Task: estimate the DFT-r2SCAN result for Hf3Zr2Ge3 [P63/mcm].
Answer: volume 19.3 Å³/atom

Q: What does DFT-r2SCAN give for ThHf5N6 [C2/m]?
A: The net magnetic moment μ is 0.00 μB/atom.

Task: estimate the HSE06+D3 result for Ag2CdSiS4 [I-42m].
Answer: calculated bandgap energy 2.22 eV
Measurements on Ag2CdSiS4 (Pmn21) find a band gap of 2.56 eV (powder, diffuse reflectance).

Task: estimate the r²SCAN+rVV10 result for Cd5TeSe4 [P3m1].
Answer: volume 29.6 Å³/atom

Q: What does r²SCAN, averaged at 300 K, over all directions give for Au2SnO3 [P212121]?
A: The direction-averaged hole mass is 1.43 m₀.

Task: estimate the r²SCAN+rVV10 result for a (011) slab of Sc7Ir2S2 [Imm2].
Answer: surface formation energy 1.15 J m-2

Q: What does DFT-r2SCAN give for Hf2ZrAlN [Cmcm]?
A: The calculated density is 9.62 g/cm^3, the decomposition energy (negative if stable) is 1 meV atom⁻¹, the cohesive energy (E_coh) is 6.42 eV atom⁻¹ and the N(E_F) is 0.47 per eV per atom.

Q: What does DFT-r2SCAN give for the (011) surface of BaYCuS3 [Cmcm]?
A: The surface formation energy is 0.58 J m-2.

Q: What does a learned potential, harmonic, on a structure that the potential relaxed and DFT didn't give for Ca23ZnZr4O32 [Amm2] (element: Zn)?
A: The wavenumber of the lowest-lying q = 0 optical phonon computed with an ML potential (negative for an unstable mode) is 64 cm^-1, the highest zone-centre mode wavenumber from an ML force field neglecting LO/TO splitting is 626 cm^-1, the lowest phonon frequency at cell-doubling wavevectors from a machine-learning potential (negative if imaginary) is 52 cm^-1, the most negative phonon frequency (MLIP, 0 if no imaginary modes) is 0 cm^-1, the highest phonon frequency from a machine-learned interatomic potential is 656 cm^-1 and the mean phonon frequency ⟨ω⟩ (MLIP) is 318 cm^-1.

Q: What does DFT-r2SCAN give for HfCuAl [Amm2]?
A: The ΔH_f is -0.38 eV atom⁻¹.

Q: What does band alignment (HSE06, as a correction to r²SCAN) give for a (010) slab of monoclinic InTaO4?
A: The barrier height for electron injection from InP (HSE06) is 1.61 eV, the HSE06 valence band offset (hole barrier) from InP is 2.37 eV and the HSE06 limiting barrier height from InP at the most stable surface is 1.61 eV.

Q: What does r²SCAN with the RPA's correction give for V_O^{×} in Ag2MgGeO4 [I-4]?
A: The RPA-corrected E_f(V_O) is 3.43 eV.

Q: What does DFT-r2SCAN give for ZnNi2WO6 [R3]?
A: The bulk modulus K is 133 GPa.

Task: estimate the PBEsol, with HSE06's band energies result for ZnHfN2 [P3m1] (carriers: electrons) (remark: not converged).
Answer: μ_e ∥ c in a uniaxial crystal 13 cm²/(V s)

Q: What does the study of adsorption in HSE06 (starting from r²SCAN's structures) give for a (11-20) slab of Ca4RuO6 [R-3c]?
A: The HSE06 adsorption energy of H is -0.74 eV, the energy of adsorption of NH3 from the Heyd–Scuseria–Ernzerhof (HSE06) functional is -0.80 eV and the HSE06-calculated ΔE_H* − ΔE_NH3* is 0.06 eV.

Task: estimate the DFT-r2SCAN result for LaAlTeO6 [P312].
Answer: volume 13.0 Å³/atom

Q: What does r²SCAN+rVV10 give for Sr2Bi [I4/mmm]?
A: The ΔH_f is -0.95 eV atom⁻¹.

Q: What does DFT-r2SCAN give for NaNi2O4 [Pc]?
A: The calculated min. direct gap is 0.50 eV.

Task: estimate the DFT-r2SCAN result for TbNiSi2 [Cmcm].
Answer: volume 16.2 Å³/atom
When it is measured, the volume is 16.24 Å³/atom (diffraction).

Q: What does DFT-r2SCAN give for V3Pd5 [Pbam]?
A: The calculated density is 9.72 g/cm^3, the decomposition energy (negative if stable) is 44 meV atom⁻¹, the cohesive energy (E_coh) is 4.57 eV atom⁻¹ and the N(E_F) is 0.91 per eV per atom.

Q: What does DFT-HSE06 give for Bi14PdBr16 [P-1]?
A: The calculated bandgap energy is 1.55 eV.

Q: What does DFT-HSE06 give for Ti2SnO6 [P42/mnm]?
A: The volume is 10.9 Å³/atom.

Q: What does r²SCAN+rVV10 give for PdSnF6 [R-3]?
A: The bulk modulus K is 37 GPa.

Task: estimate the DFT-r2SCAN result for KSbO3-type Bi3Ir3O11.
Answer: G 60 GPa and modulus of elasticity in tension 159 GPa

Q: What does r²SCAN+rVV10 give for SrCd2Sb2 [P-3m1]?
A: The net magnetic moment μ is 0.00 μB/atom.

Q: What does DFT-r2SCAN give for a (103) slab of SmNi2Sn2 [P21/m] (NM calculation)?
A: The vacuum work function is 4.13 eV.

Task: estimate the DFT-HSE06 result for N-phase NaNbO3.
Answer: net magnetic moment μ 0.00 μB/atom

Q: What does r²SCAN+rVV10 give for Sr2CuSn6 [Amm2]?
A: The ΔH_f is -0.40 eV atom⁻¹.

Q: What does r²SCAN+rVV10 give for Zn2SnS4 [I-4]?
A: The volume is 21.9 Å³/atom.

Task: estimate the DFT-r2SCAN result for a (001) slab of Bi3RuNb12O36 [P1].
Answer: surface formation energy 0.90 J m-2

Task: estimate the DFT-r2SCAN result for the (100) surface of Ti7MoN8 [Fm-3m] (remark: on the Ti3MoN4 side of (100), N next to Mo, H to N).
Answer: r2SCAN dissociative adsorption energy of NH3 (adjacent fragments) -0.17 eV

Q: What does DFT-r2SCAN give for interstitial C in NiRuS4 [P21/c] (remark: with the framework broken)?
A: The interstitial carbon binding energy is -4.32 eV.